When AgCuSe (space group C2/m, #12) is calculated with r²SCAN, the ΔHf is -0.14 eV atom⁻¹. We ran r²SCAN+rVV10 on BiAuBr6 (space group P-1, #2) and found that its mean atomic volume is 31.0 Å3/atom. When RbK2GdV2O8 (space group P-3m1, #164) is calculated with r²SCAN, the calculated min. direct gap is 3.83 eV. We ran r²SCAN+U on Y3CrO6 (space group R3) and found that its mean atomic volume is 13.1 Å3/atom. We ran GGA-PBE on NaTa3N5 (space group Cmcm, #63) and found that its ΔHf is -0.95 eV atom⁻¹. We ran r²SCAN on LiScSiO4 (space group C2/m, #12) and found that its modulus of elasticity in shear is 29 GPa and its Young's modulus (Y) is 76 GPa. We ran PBEsol+DMFT at 600 K with a fixed double counting, paramagnetic on YMn3CoB (space group P6/mmm) (double counting: fixed, kelvin: 600) and found that its Eg (DMFT, paramagnetic) is 0.0 eV, its maximum single-axis long-lived local moment of the paramagnetic phase from DMFT is 2.5 Bohr magnetons and its maximum DMFT instantaneous local moment √⟨m_z²⟩ is 3.01 Bohr magnetons. We ran HSE on NaSbS2 (space group Pc, #7) and found that its calculated min. direct gap is 1.23 eV. As measured, NaSbS2 (alloy, Fm-3m) has a smallest direct gap of 2.0 eV (film, optical absorption). When Rb6La2I7Br5 (space group P1, #1) is calculated with r²SCAN+rVV10, the mass density is 4.18 g/cm^3 and the E_coh is 3.44 eV atom⁻¹. We ran HSE on CaTaO2N (space group P1, #1) and found that its ΔHf is -2.46 eV atom⁻¹. When GaCrWO6 (space group P321) is calculated with r²SCAN+U, the net magnetization is 0.00 μ_B/atom. When V2BeP (space group Pmn21, #31) is calculated with r²SCAN, the B0 is 203 GPa. We ran r²SCAN+D4 on BiF5 (space group C2/c) and found that its mean atomic volume is 14.7 Å3/atom. In experiments on BiF5 (I4/m), the volume is 15.26 Å³/atom (diffraction). We ran r²SCAN on wurtzite-derived Zn2PN3 and found that its mass density is 5.40 g/cm^3 and its E_coh is 4.00 eV atom⁻¹. We ran r²SCAN on tetragonal PbSnF4 and found that its mass density is 6.84 g/cm^3 and its E_coh is 4.09 eV atom⁻¹. When PbSnF4 (P4/nmm) is measured, the density is 6.57 g/cm³ (tetragonal, X-ray density). We ran GGA-PBE on LaMnGe3 (space group Pm-3m) and found that its maximum local moment m_max is 2.02 Bohr magnetons, its net magnetization is 0.26 T, its absolute value of the spin polarization at EF is 25 % and its energy of the lowest non-ferromagnetic order relative to the ferromagnetic state is 41 meV per magnetic atom.